[r²SCAN] MgLa9Sn2 (space group P4/mmm), neutral vacancy on the La sublattice (VLa) (site 4 of 4), 24 atoms per supercell, pure elements as reference: formation enthalpy = 1.22 eV
[PBEsol] NbMo3 (space group R-3m): softest optical mode frequency at q = 0 (negative if unstable) = 161.8 1/cm
[r²SCAN] La2WMoC3 (space group Cm), (0 1 0) slab, 3.4 Å thick film: surface energy σ = 1.56 J m-2
[PBEsol] BaBi2O6 (space group P-31m), (11-20) slab, 11.2 Å thick film: ionization energy = 7.01 eV
[r²SCAN] NbRu3Ge2 (space group P4/mmm), (110) surface, 10.6 Å film: average distance from each atom to its closest neighbor = 2.584 Å, slab thickness between the outermost nuclei = 9.015 Å, shortest interatomic distance = 2.494 Å
[PBEsol] Y2Ni4AlSi3 (space group C222): density of electronic states g(E) within roughly 0.4 eV on either side of the Fermi level = 0.594 states/eV per atom
[r2SCAN+D3(BJ)-ATM] Sn3P4 (space group R-3m), (11-20) slab, 6.1 Å thick film: work function Φ = 4.41 eV
[PET-OMat-S (machine-learned potential)] Y3Sb2Te (space group P-3m1): E_f = -1.26 eV per atom
[HSE06] Sr4Ti3O10 (space group I4/mmm), Br substituting for O (site 1 of 4), 5% Br (remark: doubtful: the k-mesh, or the interpolation on it, may be too coarse): calculated maximum gap around the Fermi energy = 3.363 eV, total magnetic moment per cell = 0.000 Bohr magnetons, highest spin magnetic moment among all atomic sites = 0.000 Bohr magnetons; vs measured: Sr4Ti3O10 (I4/mmm): band gap = 3.39 eV (film, 49.3 nm, in the basal plane, ellipsometry and reflectivity)
[PBEsol] Sc3Te2Se2 (space group C2/m), (1 1 0) slab, 7.4 Å thick film: surface energy σ = 0.71 J m-2
[HSE12] CoAuCu4Sn6 (space group C2/m), (1 0 0) slab, 6.2 Å thick film: calculated VBM–CBM gap = 0.00 eV
[Stillinger-Weber (force field)] Cd2Hg3Te5 (space group Imm2): bulk modulus K = 42 GPa